First-principles data

Task: estimate the r2SCAN result for Li2GeO3 (Cmc21).
Answer: mean lattice thermal conductivity at 300 K 12.41 W/(m K) and mean lattice thermal conductivity at 300 K with a single isotope of each element 12.70 W/(m K)

Q: What does PBEsol give for NiAg2O2 (R-3m)?
A: The magnetic moment is 0.12 μB per atom.

Task: estimate the r2SCAN result for Ca2CdO3 (P-3m1).
Answer: density 4.893 g/cm³, mean distance to the nearest neighbour 2.379 Å, lattice constant a 3.396 Å, lattice constant c 8.173 Å and mean distance from the Ca site to its 6 nearest neighbours 2.388 Å

Q: What does HSE06 give for HgCu2Br2ClI (P1)?
A: The volume is 29.5 Å³ per atom.

Task: estimate the MS0 result for Ga5N3O3 (Pmm2).
Answer: volume 12.3 Å³ per atom

Task: estimate the PET-OMat-S (machine-learned potential) result for GaInCu2S4 (I-4) ([001]–[110] shear strain: +5.4%).
Answer: lowest optical phonon at the zone centre (negative if imaginary) 69.93 cm⁻¹

Task: estimate the optB88-vdW result for BaGeS2 (Pm).
Answer: volume 27.3 Å³ per atom

Task: estimate the PBE0 result for Ag2NaKC4N4 (P2/m) (at a pressure of 2 GPa).
Answer: lowest optical phonon at the zone centre (negative if imaginary) 30.93 cm⁻¹

Q: What does rVV10 give for Ga3In3SeS2Te3 (P1)?
A: The shear modulus (Hill average) is 13.30 GPa, the Young's modulus (Hill average) is 33.58 GPa, the highest zone-centre vibration of the computed cell is 272.6 cm⁻¹, the energy of mixing from InGaSeTe and InGaSTe in the Cm structure is -0.091 meV/atom and the Poisson's ratio (Hill average) is 0.262.

When RuGa2 (Fddd) at ambient pressure is measured, the band gap is 0.42 eV (thermal gap).
Q: What does MS2 give for RuGa2 (Fddd) (at 3 GPa)?
A: The computed band gap is 0.26 eV.

Task: estimate the r2SCAN result for theta-Al2O3 (+1.6% strain applied along the [100] axis).
Answer: energy relative to the unstrained cell 1.500 meV/atom and uniaxial stress, positive in tension 3.477 GPa

Task: estimate the PET-MAD-S 1.6 (machine-learned potential) result for Pb2Ge3 (R-3m) (remark: doubtful: it relaxed to a cell whose proportions differ from the given one's by over 8%).
Answer: formation energy 0.19 eV per atom

Task: estimate the HSE06+BSE result for AuRbC2 (P42/mmc).
Answer: binding energy of the lowest direct exciton 0.766 eV

Task: estimate the MACE-MPA-0 (machine-learned potential) result for ScAu2AgGa2 (P-3m1).
Answer: formation energy -0.45 eV per atom

When unstrained MoBaO4 (I41/a) is measured, the volume is 16.67 Å³/atom (298 K, diffraction).
Task: estimate the PET-OMat-S (machine-learned potential) result for scheelite-type MoBaO4 (I41/a) (under biaxial strain of +1.5% in the (001) plane).
Answer: volume 17.7 Å³ per atom

Task: estimate the PBEsol result for Al4Co5Si (P4/mmm).
Answer: formation energy -0.62 eV per atom